DFT results

## hydrophilite (calcium chloride), (010) surface plane, 16.2-Å-thick slab
DFT (PBEsol) results
ionization energy: 7.79 eV

## tungsten disulfide (WS$_2$) (P6$_3$/mmc, No. 194), 2D form, 2 ML
PBE+D3(BJ) results
ionization energy: 5.27 eV
experiment: WS2 (R3m): ionisation energy = 5.74 eV (film, 1 layer)

## (010) monoclinic sodium hydroxide surface (P2$_1$/m, No. 11), 10.1-Å-thick slab
hybrid DFT (HSE06) results
ionization energy: 5.29 eV

## FeGaCl6 (R3), sheet, 1 layer
rev-vdW-DF2 results
remark: doubtful: the cells may be in different spin or electronic states, so their differences needn't come from the stated change
ionization energy: 7.38 eV

## In4GaP5 (Imm2), (100) surface, 6.1 Å film
DFT (PBE) results
ionization energy: 5.10 eV

## (110) SnPbS$_2$ surface (P4/mmm, No. 123), 11.8-Å-thick slab
LAK results
ionization energy: 4.20 eV

## wurtzite ZnSe (P63mc), (11-20) surface, 6.0 Å film
DFT (PBEsol) results
ionization energy: 5.92 eV
experiment: ZnSe (F-43m): ionisation energy = 6.7 eV (approximate value)

## trigonal Te (P3121), (0001) surface, 6.0 Å film
BLYP results
ionization energy: 5.08 eV
experiment: Te (P3121): ionisation energy = 4.9 eV (photoemission threshold)

## antimony trisulfide (Sb$_2$S$_3$) (R$\bar{3}$m, No. 166), 2D form, 3 ML
SCAN results
ionization energy: 5.64 eV

## Ge$_2$PBr (Pmn2$_1$, No. 31), 2D form, 2 ML
rev-vdW-DF2 results
ionization energy: 5.67 eV

## Al5P3As2 (Imm2), (100) surface, 3.9 Å film
PBE+D3 results
ionization energy: 6.10 eV

## 4H-tin disulfide, 2D form, 1 monolayer
PBE+D2 results
ionization energy: 6.76 eV
experiment: SnS2 (P-3m1): ionisation energy = 6.44 eV (single crystal, 300 K, slight surface contamination, possible band bending, XPS)

## (11$\bar{2}$0) GaAlNP surface (R3m, No. 160), 7.0-Å-thick slab
DFT (r2SCAN) results
ionization energy: 4.97 eV

## (111) cubic cesium hexabromostannate surface, 6.2-Å-thick slab
RPBE results
ionization energy: 6.08 eV

## CdBiO$_2$Cl, 2D form
PBE0@PBE results
ionization energy: 8.10 eV

## ilmenite-type MgGeO3 (R-3), (10-11) surface, 8.2 Å film
RPBE results
ionization energy: 5.86 eV